Rh2Si (Pnma)
functional: r2SCANh
lattice constant a: 5.424 angstrom
lattice parameter b: 3.924 angstrom
unit cell dimension c: 7.322 angstrom
expt.: a = 5.41, b = 3.93, c = 7.38 Å (X-ray diffraction, on the paper's own axes)

L12 Pt3Er
functional: PBE+D3
E_form: -1.06 eV atom⁻¹
expt.: formation enthalpy = -370 kJ/mol, or -0.97 eV per atom (give or take 0.019, by direct synthesis calorimetry)

tetragonal dimanganese boride
functional: revPBE+D3
μ_spin(Mn): 1.06 μ_B
μ_spin(B): 0.00 μ_B

spinel Cr2ZnSe4
functional: MS2
magnetic moment: 0.86 μB per atom
expt.: saturation moment per atom = 0.8571 μB (spinel, 2 K, magnetisation)

spinel iron chromite
functional: B3LYP
E_form: -2.30 eV atom⁻¹
expt.: formation enthalpy = -1444.7 kJ/mol (chromite, 298 K)

alpha-lithium zinc phosphate
functional: revPBE
E_form: -2.02 eV atom⁻¹

defect chalcopyrite In2HgTe4 (I-4)
functional: optB86b-vdW
lattice constant a: 6.291 angstrom
unit cell dimension c: 12.503 angstrom
expt.: a = 6.186, c = 12.37 Å (defect chalcopyrite, 298 K, structure assignment marked uncertain)

rock-salt titanium carbide (Fm-3m)
functional: rev-vdW-DF2
G_iso: 186 GPa
orientation-averaged Young's modulus: 450 GPa
isotropic Poisson's ratio: 0.210
C11: 540 GPa
C12: 118 GPa
C13: 118 GPa
expt.: shear modulus = 186 GPa (single crystal, 298 K), Young's modulus = 451 GPa (NaCl type, 298 K), Poisson's ratio = 0.19, C11 = 500 GPa (NaCl structure), C12 = 113 GPa

thenardite (Na2SO4) (Fddd)
functional: BLYP
E_form: -1.78 eV atom⁻¹
expt.: formation enthalpy = -330.9 kcal/mol (orthorhombic)

MnAl2O4 spinel (Fd-3m)
functional: LAK
E_form: -2.94 eV atom⁻¹
expt.: formation enthalpy = -2100 kJ/mol (298 K, thermochemical tables)

pyrochlore neodymium zirconate
functional: optB86b-vdW
remark: 4f levels left out
theoretical Eg: 3.53 eV

sodium bromate (P213)
functional: revPBE+D3
E_form: -0.58 eV atom⁻¹
expt.: formation enthalpy = -334.1 kJ/mol (298.15 K, National Bureau of Standards evaluation of thermochemical measurements)

spinel cadmium chromium selenide (Fd-3m)
functional: HSE06+D3
remark: D3 may have made this false; of the electrons alone, at long wavelengths
RI: 2.95
birefringence: 0.000
expt.: refractive index = 3.02 (spinel, 298 K)

2H-SnS2 (P-3m1), on the r2SCAN+rVV10 structure
functional: HSE06
remark: on the structure from r²SCAN+rVV10
optical dielectric constant: 6.45
expt.: electronic permittivity = 5.7 (along c, infrared reflectivity)

Li2O (Fm-3m), on the r2SCAN structure
functional: RPA
energy of cohesion: 3.82 eV atom⁻¹
expt.: cohesive energy = 279.5 kcal/mol, or 4.04 eV per atom (atomization energy per formula unit)

rock-salt samarium monosulfide, 4f electrons in the valence
functional: RPBE
μ_spin(Sm): 5.68 μ_B

sodium trihydrogen selenite (P21/c), on the r2SCAN structure
functional: QSGW
theoretical Eg: 8.78 eV
expt.: optical gap = 4.9 eV (single crystal, 298 K, approximate value, optical absorption edge)

anglesite (PbSO4) (Pnma)
functional: AM05
mean atomic volume: 13.6 Å3/atom

AlV4S8 (F-43m)
functional: HSE06+D3
μ_spin(V): 1.61 μ_B

cotunnite-type CaH2 (Pnma)
functional: LAK
mean atomic volume: 11.9 Å3/atom
expt.: volume = 11.98 Å³/atom (diffraction)

cubic thorium dioxide
functional: r2SCAN
lattice constant a: 5.602 angstrom
expt.: a = 5.6 Å

rock-salt CsH (Fm-3m)
functional: r2SCAN+D4
G_iso: 6.91 GPa
orientation-averaged Young's modulus: 16.9 GPa
isotropic Poisson's ratio: 0.221
C11: 26.9 GPa
C12: 1.6 GPa
C13: 1.6 GPa

alpha-MnMoO4 (C2/m)
functional: PBEsol
μ_spin(Mn): 3.85 μ_B

hexagonal lanthanum oxide (P-3m1)
functional: r2SCAN+rVV10
G_iso: 45.6 GPa
orientation-averaged Young's modulus: 122 GPa
isotropic Poisson's ratio: 0.338
C11: 219 GPa
C12: 131 GPa
C13: 88.8 GPa

Heusler AlVMn2
functional: r2SCAN0
mean atomic volume: 15.4 Å3/atom

sodium metaborate (R-3c)
functional: AM05
lattice constant a: 11.951 angstrom
unit cell dimension c: 6.546 angstrom
expt.: a = 11.93, c = 6.46 Å

chromium(II) fluoride (P21/c)
functional: LAK
theoretical Eg: 1.74 eV

rock-salt rubidium chloride
functional: PBE0
TD: 171 K
expt.: Debye temperature = 165 K (calorimetric, low-temperature limit)

corundum-type titanium(III) oxide
functional: PBE+D3
μ_spin(Ti): 0.00 μ_B

Cu4KAsS4 (P21)
functional: optB86b-vdW
lattice constant a: 6.491 angstrom
lattice parameter b: 6.354 angstrom
unit cell dimension c: 9.548 angstrom
unit cell parameter beta: 102.44 °

tetragonal Pb2CsBr5 (I4/mcm)
functional: r2SCAN+D4
lattice constant a: 8.491 angstrom
unit cell dimension c: 15.263 angstrom
expt.: a = 8.48, c = 15.25 Å (body-centered tetragonal, 300 K)

bismuth zinc oxyborate (Pba2)
functional: AM05
lattice constant a: 10.829 angstrom
lattice parameter b: 11.003 angstrom
unit cell dimension c: 4.907 angstrom
expt.: a = 10.823, b = 11.016, c = 4.884 Å (293 K, diffraction, on the paper's own axes)